Computed values

compound & symmetry & system & theory & result & measured \\
\hline
K$_{3}$TaO$_{8}$ & I$\bar{4}$2m, #121 & Hf incorporated on the Ta sublattice, 1 out of 4 & DFT-r2SCAN & a 6.831 Å; c 7.795 Å; ⟨d⟩ from the doped site to its 8 NNs 2.110 Å; change in average atomic volume 0.934 % & - \\
WMoN & I$\bar{4}$m2, #119 & - & DFT-r2SCAN & a 4.278 Å; c 7.903 Å & - \\
Zr6Co4GeSi5 & Cm & - & DFT-PBEsol & a 9.901 Å; length of lattice vector b 3.829 Å; c 12.93 Å & - \\
diamond cubic elemental silicon & Fd$\bar{3}$m, #227 & - & DFT-PBE & a 5.477 Å & a = 5.431 Å (diamond cubic, 300 K) \\
KBa$_{2}$Nb$_{3}$O$_{9}$ & P$\bar{3}$m1, #164 & - & DFT-PBEsol & a 5.718 Å; c 7.008 Å & - \\
hexagonal close-packed iridium & - & - & DFT-PBEsol & a 2.721 Å; c 4.411 Å & - \\
W$_{2}$Ga$_{5}$ & P4/mbm, #127 & - & DFT-PBEsol & a 9.078 Å; c 2.702 Å; theoretical density 10.68 g/cm3; mean NN distance 2.683 Å; shortest interatomic contact 2.675 Å & a = 8.948, c = 2.674 Å (Hg5Mn2 type, tetragonal, synthesised at 77 kbar) \\
Li$_{4}$NiHg$_{2}$Sn & R3m, #160 & - & DFT-PBEsol & a 4.459 Å; c 22.41 Å & - \\
Ti$_{3}$V$_{2}$Si$_{3}$ & P6$_{3}$/mcm, #193 & Mn incorporated on the vanadium sublattice, 1 out of 8 & DFT (LDA) & a 7.202 Å; c 4.832 Å; ⟨d⟩ from the doped site to its 8 NNs 2.451 Å; change in average atomic volume -0.982 % & - \\
SnSe$_{2}$O$_{6}$ & P2$_{1}$/c, #14 & - & DFT-PBEsol & a 4.809 Å; length of lattice vector b 8.594 Å; c 7.015 Å; theoretical density 4.568 g/cm3; mean NN distance 1.761 Å; cell angle beta (conventional cell) 110.9 ° & a = 4.784, b = 8.529, c = 6.943 Å (single crystal, single-crystal X-ray diffraction, on the paper's own axes), density 4.68 g/cm³ (β, monoclinic, single crystal, calculated from X-ray cell) \\
WMoS2Se2 & Cm & Sb substituting for S (next to 1 Mo and 2 W), 1 in 12 & r2SCAN+D3(BJ) & a 12.76 Å; length of lattice vector b 3.258 Å; c 5.643 Å; ⟨d⟩ from the doped site to its 3 NNs 2.712 Å; change in average atomic volume 1.162 % & - \\
trigonal elemental selenium & P3$_{2}$21, #154 & substitutional Te, 1 out of 27 & PBE+D3(BJ) & a 4.075 Å; c 5.168 Å; ⟨d⟩ from the doped site to its 2 NNs 2.632 Å; change in average atomic volume 1.339 % & - \\
B2 AuZn & Pm$\bar{3}$m, #221 & - & DFT-PBE & a 3.187 Å; theoretical density 13.46 g/cm3; mean NN distance 2.760 Å; shortest interatomic contact 2.760 Å & a = 3.151 Å (single crystal, 286 K, X-ray diffraction) \\
Mg2Zn3S5 & Cm & As substituting for S (site 1 of 5), 1 in 15 & DFT-r2SCAN & a 6.801 Å; length of lattice vector b 3.851 Å; c 16.23 Å; ⟨d⟩ from the doped site to its 4 NNs 2.518 Å; change in average atomic volume 1.280 % & - \\
TaWSe$_{4}$ & P$\bar{6}$m2, #187 & Cl incorporated on the Se sublattice (next to 3 W), +0.5% (0001) epitaxial strain, dopant fraction 1/16 & PBE+D3(BJ) & a 3.380 Å; c 12.33 Å; ⟨d⟩ from the doped site to its 3 NNs 2.493 Å; change in average atomic volume -1.379 % & - \\
GaN (gallium mononitride) & Cmc2$_{1}$, #36 & biaxially strained by -1.2% in the (11$\bar{2}$0) plane & DFT-PBEsol & a 3.208 Å; length of lattice vector b 5.444 Å; c 5.121 Å & - \\
W$_{3}$Mo$_{2}$ & Fmmm, #69 & - & DFT-r2SCAN & a 3.160 Å; length of lattice vector b 4.485 Å; c 22.31 Å & - \\
IrCo2Ni & P3m1 & Fe substituting for Ni (next to 6 Co and 6 Ni), 12.5% Fe & DFT-PBEsol & a 2.586 Å; c 16.12 Å; ⟨d⟩ from the doped site to its 12 NNs 2.517 Å; change in average atomic volume 0.165 % & - \\
MoSeTe & Pmn2$_{1}$, #31 & - & r2SCAN+D3(BJ) & a 3.390 Å; length of lattice vector b 6.135 Å; c 13.39 Å & - \\
ZnCoBr$_{4}$ & - & ultrathin sheet & DFT-r2SCAN & a 3.749 Å; mean NN distance 2.597 Å; separation of the outermost nuclei along the surface normal 2.913 Å; average distance from Co to its 6 nearest neighbors 2.594 Å; average distance from Zn to its 6 nearest neighbors 2.614 Å & - \\
WGeSi & I4mm, #107 & Al incorporated on the Si sublattice, 1 out of 9 & DFT-PBEsol & a 3.256 Å; c 8.033 Å; ⟨d⟩ from the doped site to its 10 NNs 2.681 Å; change in average atomic volume 0.502 % & - \\
MoRe2Se4 & P1 & W substituting for Re (site 2 of 4), 1 in 8 & DFT-r2SCAN & a 6.752 Å; length of lattice vector b 6.741 Å; c 6.721 Å; ⟨d⟩ from the doped site to its 9 NNs 2.625 Å; change in average atomic volume 0.383 % & - \\
GeSi2 & Cm & P substituting for Si (site 5 of 8), 3.12% P & DFT-PBE & a 20.35 Å; length of lattice vector b 3.921 Å; c 6.816 Å; ⟨d⟩ from the doped site to its 4 NNs 2.393 Å; change in average atomic volume -0.368 % & - \\
Hf2IrAgSn2 & R3m & V substituting for Hf (4-fold site), 1 in 8 & DFT (LDA) & a 4.440 Å; c 21.68 Å; ⟨d⟩ from the doped site to its 4 NNs 2.657 Å; change in average atomic volume -0.892 % & - \\